Computed values

PdGe2Si21O48 [#5] / r²SCAN (remark: the magnetic order is undecided) / site magnetic moment (max.): 0.76 μB / volume magnetization μ_0M: 0.03 T / E(lowest non-FM order) − E(FM): 0.0 meV per magnetic atom
Th2C [#166] / r²SCAN+D4 / site magnetic moment (max.): 0.04 μB / volume magnetization μ_0M: 0.02 T / absolute spin polarisation at the Fermi level: 7 %
ZnMn7N2 [#123] / r²SCAN / site magnetic moment (max.): 3.89 μB / volume magnetization μ_0M: 1.11 T / absolute spin polarisation at the Fermi level: 37 %
CuCoZr [#74] / r²SCAN / site magnetic moment (max.): 1.49 μB / volume magnetization μ_0M: 0.00 T / absolute spin polarisation at the Fermi level: 0.00 % / E(lowest non-FM order) − E(FM): -17 meV per magnetic atom
CrFe3Zn2O8 [#166] / r²SCAN+U / site magnetic moment (max.): 4.01 μB / volume magnetization μ_0M: 0.94 T / E(lowest non-FM order) − E(FM): -28 meV per magnetic atom
WGa24B7N32 [#1] / r²SCAN (remark: the magnetic order is undecided) / site magnetic moment (max.): 0.46 μB / volume magnetization μ_0M: 0.02 T / E(lowest non-FM order) − E(FM): 0.0 meV per magnetic atom
Ga15NiSi8Te8 [#5] / r²SCANh / site magnetic moment (max.): 0.20 μB / volume magnetization μ_0M: 0.00 T
CaCu5-type Fe5Th / r²SCAN / site magnetic moment (max.): 2.69 μB / volume magnetization μ_0M: 1.47 T / absolute spin polarisation at the Fermi level: 59 % / E(lowest non-FM order) − E(FM): 132 meV per magnetic atom
IrFeO4 [#65] / r²SCAN / site magnetic moment (max.): 3.72 μB / volume magnetization μ_0M: 0.58 T / absolute spin polarisation at the Fermi level: 29 % / E(lowest non-FM order) − E(FM): 5 meV per magnetic atom
Ru2ZnO6 [#150] / r²SCAN / site magnetic moment (max.): 1.15 μB / volume magnetization μ_0M: 0.00 T / absolute spin polarisation at the Fermi level: 4 % / E(lowest non-FM order) − E(FM): -165 meV per magnetic atom
Fe6NbGe6 [#191] / r²SCAN / site magnetic moment (max.): 2.50 μB / volume magnetization μ_0M: 0.00 T / absolute spin polarisation at the Fermi level: 0.00 % / E(lowest non-FM order) − E(FM): -30 meV per magnetic atom [experimental value: ordered moment = 2.05 μB (for Fe, 2 K, powder neutron diffraction)]
Na2MnSe2 [Ibam] / r²SCAN / site magnetic moment (max.): 4.10 μB / volume magnetization μ_0M: 0.00 T / E(lowest non-FM order) − E(FM): -228 meV per magnetic atom
IrMn5 [#65] / r²SCAN (remark: the magnetic order is undecided) / site magnetic moment (max.): 3.83 μB / volume magnetization μ_0M: 0.42 T / absolute spin polarisation at the Fermi level: 15 % / E(lowest non-FM order) − E(FM): -293 meV per magnetic atom
Ga2NiTe4 [#164] / r²SCAN+rVV10 / site magnetic moment (max.): 1.09 μB / volume magnetization μ_0M: 0.00 T / E(lowest non-FM order) − E(FM): -125 meV per magnetic atom
Er3Tb2Si4 [#14] / r²SCAN (remark: 4f moments left out; the magnetic order is undecided) / site magnetic moment (max.): 0.07 μB / volume magnetization μ_0M: 0.05 T / absolute spin polarisation at the Fermi level: 6 % / E(lowest non-FM order) − E(FM): 2 meV per magnetic atom
Sc5Sb3S [#193] / r²SCAN+rVV10 / site magnetic moment (max.): 0.18 μB / volume magnetization μ_0M: 0.00 T / absolute spin polarisation at the Fermi level: 0.00 % / E(lowest non-FM order) − E(FM): -4 meV per magnetic atom
FeLiSi3O8 [#2] / r²SCAN+U / site magnetic moment (max.): 3.81 μB / volume magnetization μ_0M: 0.00 T / E(lowest non-FM order) − E(FM): -1 meV per magnetic atom
Sn7MnO16 [#71] / r²SCANh / site magnetic moment (max.): 2.65 μB / volume magnetization μ_0M: 0.00 T / E(lowest non-FM order) − E(FM): -1 meV per magnetic atom
cubic perovskite NbBaO3 / HSE06 / site magnetic moment (max.): 0.16 μB / volume magnetization μ_0M: 0.06 T
Fe2IrB2 [P4/mbm] / r²SCAN / site magnetic moment (max.): 2.70 μB / volume magnetization μ_0M: 0.00 T / absolute spin polarisation at the Fermi level: 0.00 % / E(lowest non-FM order) − E(FM): -27 meV per magnetic atom
NbSe7F48 [#148] / r²SCAN (remark: the magnetic order is undecided) / site magnetic moment (max.): 0.16 μB / volume magnetization μ_0M: 0.01 T / E(lowest non-FM order) − E(FM): 0.0 meV per magnetic atom
CoHf2N2 [I4/mmm] / r²SCAN / site magnetic moment (max.): 1.02 μB / volume magnetization μ_0M: 0.16 T / absolute spin polarisation at the Fermi level: 80 % / E(lowest non-FM order) − E(FM): 18 meV per magnetic atom
berdesinskiite (V2TiO5) / r²SCAN+U (remark: the magnetic order is undecided) / site magnetic moment (max.): 1.46 μB / volume magnetization μ_0M: 0.55 T / E(lowest non-FM order) − E(FM): 1 meV per magnetic atom
Hf2Fe3Si [P63/mmc] / r²SCAN / site magnetic moment (max.): 2.09 μB / volume magnetization μ_0M: 0.61 T / absolute spin polarisation at the Fermi level: 15 % / E(lowest non-FM order) − E(FM): 10 meV per magnetic atom